Calculated properties

compound  symmetry  system  functional  remark  result  experiment
NiCu$_{7}$O$_{8}$  No. 166  -  PBE+U  -  heat of formation -0.85 eV atom⁻¹  -
VFe2Be  Fm-3m  -  TPSS  -  computed E$_{g}$ 0.00 eV  -
MgZnCl4  C2/m  +1.6% biaxial strain in the (100) plane, other dimensions held  HSE06@PBE  -  computed minimum direct energy gap 5.716 eV  -
NbTaC$_{2}$  No. 174  -  PET-MAD-S 1.6 (machine-learned potential)  -  B$_{0}$ 264 GPa  -
Sn$_{2}$Au$_{7}$Rb$_{4}$  No. 166  -  WC  -  mean density of states in a window of roughly ±0.4 eV centred on E$_{F}$ 0.229 states/eV per atom  -
VHf$_{4}$C$_{5}$  No. 166  -  PBE  -  mean density of states in a window of roughly ±0.2 eV centred on E$_{F}$ 0.285 states/eV per atom  -
trigonal Se  P3121  -  PBEsol  doubtful: it relaxed to a cell whose proportions differ from the given one's by over 8%  second-order elastic constant C$_{33}$ 105.3 GPa; second-order elastic constant C$_{44}$ 39.73 GPa; Hill-averaged Poisson ratio 0.224  C33 83.6 GPa (single crystal), C44 18.3 GPa (at room temperature, on a single crystal), Poisson's ratio 0.27 (trigonal, isotropic value calculated from elastic data)
TiHfSr$_{2}$O$_{6}$  No. 25  (010) plane strained biaxially by +3%, remaining dimensions unchanged  r2SCAN  -  E$_{strain}$ 23.81 meV atom⁻¹; direction-averaged in-plane stress σ$_{ip}$ (positive for tension) 9.197 GPa  -
Ti$_{5}$Hf$_{3}$N$_{8}$  No. 47  -  PBE  -  a 4.376 Å; unit cell dimension b 4.382 Å; c 8.765 Å; D$_{calc}$ 8.761 g/cm³; mean distance to the closest neighbouring atom 2.156 Å  -
Sn$_{2}$VTiS$_{8}$  No. 12  -  MACE-MPA-0 (machine-learned potential)  -  heat of formation -0.67 eV atom⁻¹  -
Zn$_{2}$MgN$_{2}$  No. 164  -  PET-OMAD-S (machine-learned potential)  without LO-TO splitting  highest-frequency Γ mode without LO–TO splitting 438 cm^-1  -
CrWO$_{6}$  No. 225  -  CHGNet 0.3.0 (machine-learned potential)  -  mean atomic volume 13.2 Å³ per atom  -